Na2BaSnTe4(1 1 0) surface [I-42m] by r2SCAN+rVV10 → ionisation energy 4.51 eV
BiNbO5 [P-1] by r2SCAN+rVV10 → net magnetization 0.03 Bohr magnetons per atom
Ta4Nb2MnFe6H3 [R32], double counting: fixed, bands: r2scan, kelvin: 600 by r2SCAN+DMFT at 600 K with a fixed double counting, paramagnetic → calculated paramagnetic-phase band gap from dynamical mean-field theory 0.0 eV, largest persistent on-site moment along one axis in the paramagnetic DMFT solution 0.81 μB
TiTa2O7 [C2/c] by r2SCAN+rVV10 → density 7.66 g/cm3, cohesion energy 7.34 eV per atom
Y4Fe3CoB4 [P-4m2] by r2SCAN → mean atomic volume 15.9 Å³/atom
Fe2CrO6 [R3m] by r2SCAN+U → largest local moment 3.81 μB, μ_0M 0.00 T, energy of the lowest non-ferromagnetic order relative to the ferromagnetic state -201 meV per magnetic atom
Cu3WO5 [Amm2] by r2SCAN+U → density 6.58 g/cm3, decomposition energy (negative if stable) 73 meV per atom
Fe4N [P6_3/mmc] by r2SCAN → formation energy 0.02 eV per atom [expt.: Fe4N (Pm-3m): formation enthalpy = -12 kJ/mol, or -0.02487 eV/atom (powder, 298 K, oxide-melt solution calorimetry)]
Ni3SnN(1 1 1) surface [Pm-3m], spin-restricted by r2SCAN → work function 4.81 eV
RuSi3 [C2/c] by r2SCAN → density 5.45 g/cm3, decomposition energy (negative if stable) 72 meV per atom, cohesion energy 5.43 eV per atom, DOS at E_F 0.01 per eV per atom
NaScGaZr2N5 [R3m] by HSE06 → calculated lowest direct bandgap 2.13 eV, bandgap calculated with spin–orbit coupling (SOC) 1.28 eV
TiAgAu2P5 [P2_1/m] by r2SCAN+rVV10 → mean atomic volume 18.5 Å³/atom